Simulation summary

* Bi2OSCl2 (P-4m2): PBE+D3(BJ) density 6.861 g/cm³, mean distance to the nearest neighbour 2.775 Å, lattice constant a 4.208 Å, lattice constant c 7.341 Å, mean distance from the Cl site to its 13 nearest neighbours 3.385 Å
* Ga3AlN3As (P3m1): PBEsol density 5.455 g/cm³, mean distance to the nearest neighbour 1.999 Å, lattice constant a 3.305 Å, lattice constant c 11.36 Å, mean distance from the Ga site to its first shell of neighbours 1.985 Å
* NbSSe (P-3m1): PBE+D3(BJ) density 5.658 g/cm³, mean distance to the nearest neighbour 2.505 Å, lattice constant a 3.367 Å, lattice constant c 12.19 Å, mean distance from the Nb site to its 6 nearest neighbours 2.530 Å
* ZnSiPAs (R3m): PBE density 3.947 g/cm³, mean distance to the nearest neighbour 2.352 Å, lattice constant a 3.898 Å, lattice constant c 19.12 Å, mean distance from the Si site to its 4 nearest neighbours 2.390 Å
* WNbS3Se (P3m1): PBE+D3(BJ) density 6.709 g/cm³, mean distance to the nearest neighbour 2.457 Å, lattice constant a 3.252 Å, lattice constant c 12.21 Å, mean distance from the Nb site to its 6 nearest neighbours 2.509 Å
* CdHgSSe (P3m1): PBE density 6.194 g/cm³, mean distance to the nearest neighbour 2.626 Å, lattice constant a 4.314 Å, lattice constant c 14.11 Å, mean distance from the Hg site to its 4 nearest neighbours 2.639 Å
* NbZrSnO6 (P3m1): PBE density 6.443 g/cm³, mean distance to the nearest neighbour 2.143 Å, lattice constant a 3.599 Å, lattice constant c 9.165 Å, mean distance from the Sn site to its 8 nearest neighbours 2.360 Å
* Pb3Tl2O5F2 (I4/mmm): PBEsol density 9.492 g/cm³, mean distance to the nearest neighbour 2.335 Å, lattice constant a 4.266 Å, lattice constant c 22.08 Å, mean distance from the Tl site to its 6 nearest neighbours 2.206 Å
* TiZn2 (I4/mmm): PBEsol density 6.858 g/cm³, mean distance to the nearest neighbour 2.664 Å, lattice constant a 2.796 Å, lattice constant c 11.06 Å, shortest distance from Zn to another atom 2.625 Å
* RbCsGeF6 (P3m1): PBE density 3.950 g/cm³, mean distance to the nearest neighbour 2.112 Å, lattice constant a 6.107 Å, mean distance from the Cs site to its 12 nearest neighbours 3.232 Å
* Ti3Sn (Pm-3m), uniaxial strain ε = +1.5% along [001]: PBE density 6.026 g/cm³, mean distance to the nearest neighbour 2.924 Å, shortest distance from Ti to its first shell of neighbours 2.924 Å, longest distance from Ti to its first shell of neighbours 2.957 Å, mean transverse strain -0.675 %; vs observed: unstrained Ti3Sn (P63/mmc): density = 6 g/cm³
* TiGeO4 (Cmmm): LDA density 5.269 g/cm³, mean distance to the nearest neighbour 1.897 Å, lattice constant a 6.347 Å, lattice constant b 6.371 Å, lattice constant c 2.876 Å, mean distance from the Ti site to its 6 nearest neighbours 1.934 Å
* Au2S (Pn-3m), at 1.5 GPa: PBEsol density 9.817 g/cm³, change in volume -1.782 %; vs observed: Au2S (cubic, Pn-3m) at ambient pressure: density = 11 g/cm³ (298 K)
* TaSi3C4 (Pm), at 3 GPa: PBEsol density 5.591 g/cm³, mean distance to the nearest neighbour 1.776 Å, shortest distance from Ta to its first shell of neighbours 2.126 Å, change in volume -24.97 %
* ordered Ga0.5Al0.5Bi (Cm): PBE density 6.391 g/cm³, mean distance to the nearest neighbour 2.786 Å, lattice constant a 23.57 Å, lattice constant b 4.555 Å, lattice constant c 7.472 Å, β of the conventional cell 90.01 °
* LiLaHfZrO6 (I-4): r2SCAN density 6.436 g/cm³, mean distance to the nearest neighbour 2.152 Å, lattice constant a 5.658 Å, lattice constant c 8.246 Å, mean distance from the Li site to its 8 nearest neighbours 2.699 Å
* zinc-blende GaBi, uniaxial strain ε = +1% along [110]: PBEsol density 7.281 g/cm³, mean distance to the nearest neighbour 2.740 Å, shortest distance from Bi to its first shell of neighbours 2.740 Å, longest distance from Bi to its first shell of neighbours 2.746 Å, mean transverse strain -0.293 %
* BeHg3Zn2Te6 (Cm): r2SCAN density 6.745 g/cm³, mean distance to the nearest neighbour 2.638 Å, lattice constant a 23.12 Å, lattice constant b 4.430 Å, lattice constant c 7.678 Å, β of the conventional cell 109.4 °
* RbMo2O6 (Fd-3m): LDA density 4.699 g/cm³, mean distance to the nearest neighbour 2.048 Å, lattice constant a 10.18 Å, mean distance from the Mo site to its 6 nearest neighbours 1.904 Å
* InScAl4N6 (Cm): PBEsol density 4.126 g/cm³, mean distance to the nearest neighbour 1.929 Å, lattice constant a 11.66 Å, lattice constant b 3.229 Å, lattice constant c 7.738 Å, β of the conventional cell 103.6 °
* MnFeCoAl (F-43m): PBEsol density 7.388 g/cm³, mean distance to the nearest neighbour 2.430 Å, lattice constant a 5.613 Å, mean distance from the Co site to its 8 nearest neighbours 2.430 Å; vs observed: a = 5.79 Å (powder XRD)
* InGe2SbTe5 (P3m1): rev-vdW-DF2 density 6.361 g/cm³, mean distance to the nearest neighbour 2.968 Å, lattice constant a 4.271 Å, lattice constant c 16.85 Å, mean distance from the In site to its 6 nearest neighbours 3.029 Å; vs observed: InGe2SbTe5 (trigonal, P-3m1): density = 6.4356 g/cm³ (X-ray density from lattice parameters)
* Zn5Sn (R32): PBE density 6.600 g/cm³, mean distance to the nearest neighbour 2.675 Å, lattice constant a 4.605 Å, lattice constant c 18.32 Å, mean distance from the Zn site to its 12 nearest neighbours 3.030 Å
* Pb2GeSiO8 (P3m1): PBEsol density 3.622 g/cm³, mean distance to the nearest neighbour 1.799 Å, lattice constant a 5.664 Å, lattice constant c 10.61 Å, mean distance from the Pb site to its 4 nearest neighbours 1.996 Å
* MgCu2N2 (P-3m1): PBE density 5.591 g/cm³, mean distance to the nearest neighbour 2.032 Å, lattice constant a 3.147 Å, lattice constant c 6.215 Å, mean distance from the Cu site to its 3 nearest neighbours 1.972 Å
* CsTlIF2 (Imm2): PBE density 4.974 g/cm³, mean distance to the nearest neighbour 2.585 Å, lattice constant a 8.716 Å, lattice constant b 9.728 Å, lattice constant c 7.909 Å, mean distance from the I site to its first shell of neighbours 2.951 Å
* SnS (Cmce): rev-vdW-DF2 density 4.969 g/cm³, mean distance to the nearest neighbour 2.635 Å, lattice constant a 5.797 Å, lattice constant b 5.883 Å, lattice constant c 11.82 Å, mean distance from the S site to its 4 nearest neighbours 2.797 Å; vs observed: SnS (Pnma): density = 5.08 g/cm³ (288 to 298 K)
* LiGaHf2O6 (P4/mmm): PBE density 6.466 g/cm³, mean distance to the nearest neighbour 2.199 Å, lattice constant a 4.080 Å, lattice constant c 8.169 Å, mean distance from the Hf site to its 6 nearest neighbours 2.049 Å
* MnHg2Ga2 (Fmmm): PBEsol (remark: not the ground state) density 9.999 g/cm³, mean distance to the nearest neighbour 2.504 Å, lattice constant a 5.903 Å, lattice constant b 7.554 Å, lattice constant c 8.872 Å, mean distance from the Ga site to its 2 nearest neighbours 2.397 Å
* TaO2 (I41/amd): PBE density 9.808 g/cm³, mean distance to the nearest neighbour 2.020 Å, lattice constant a 4.040 Å, lattice constant c 8.837 Å, shortest distance from Ta to another atom 2.020 Å; vs observed: TaO2 (tetragonal, P42/mnm): density = 10 g/cm³ (298 K)
* MoWO5 (Amm2): PBEsol density 6.560 g/cm³, mean distance to the nearest neighbour 1.891 Å, lattice constant a 3.779 Å, lattice constant b 3.718 Å, lattice constant c 12.96 Å, mean distance from the Mo site to its 6 nearest neighbours 1.965 Å
* B2PN (P-4m2): PBE density 3.150 g/cm³, mean distance to the nearest neighbour 1.741 Å, lattice constant a 2.907 Å, lattice constant c 4.155 Å, mean distance from the B site to its 4 nearest neighbours 1.792 Å